Simulation summary

Calculations on Hf3Zr2S6Se4 (P3m1) (at 2 GPa) with HSE06+D3(BJ) yield a calculated band gap of 0.6 eV. Calculations on WMo2Se2Te4 (P-6m2) (-4.5% biaxial strain in the (0001) plane, other dimensions held) with rVV10 yield a calculated band gap of 0.3 eV. Calculations on CdZn3SeS2Te (Cm) with r²SCANh yield a calculated band gap of 1.4 eV. With GGA-PBEsol, we obtain for InPS4 (I-4) (+1.5% uniaxial strain along [001], other dimensions held) a calculated band gap of 2.3 eV. Measurements on unstrained InPS4 (I-4) find a band gap of 3.44 eV. Calculations on CeSn3O8 (Pm-3m) with HSE06 yield a calculated band gap of 2.0 eV. With AM05, we obtain for Nb2C (P-3m1) (+2.4% biaxial strain in the (10-10) plane, other dimensions held) a calculated band gap of 0.0 eV. Measurements on unstrained NbC0.5 (alloy, orthorhombic) find a band gap of 0 eV (a metal, no gap). Calculations on MgZnSiO4 (Imma) with HSE06 yield a calculated band gap of 4.9 eV. With r²SCAN+D3(BJ), we obtain for AuGaSSe (P6_3mc) a calculated band gap of 0.0 eV. Calculations on ZrCoNiSi2 (I-4m2) with HISS yield a calculated band gap of 0.0 eV. Calculations on CaIn2O4 (P2_1/m) with GGA-PBEsol yield a calculated band gap of 2.0 eV. Experiment gives CaIn2O4 (orthorhombic, Pnma) a band gap of 3.88 eV (powder, diffuse reflectance). Calculations on Ca4BiSe2I (I4/mmm) with HSE06 yield a calculated band gap of 1.8 eV. Calculations on CuSnS3 (R-3) with HSE06+D3(BJ) yield a calculated band gap of 0.0 eV. With PBEsol+DMFT, we obtain for NbN (I4_1md) a calculated band gap of 0.6 eV. When NbN (phase not stated) is measured, the band gap is 0 eV (a metal, no gap). With DD-RSH-CAM, we obtain for ScInN2 (Pmmn) (at 4 GPa) a calculated band gap of 3.0 eV. Calculations on HfTiMoPd (P4mm) with r²SCAN yield a calculated band gap of 0.0 eV. Calculations on 3R-NbS2 (R3m) (+3% shear strain between [11-20] and [0001]) with HSE12s yield a calculated band gap of 0.0 eV. In the lab, unstrained NbS2 (P63/mmc) shows a band gap of 0 eV (a metal, no gap).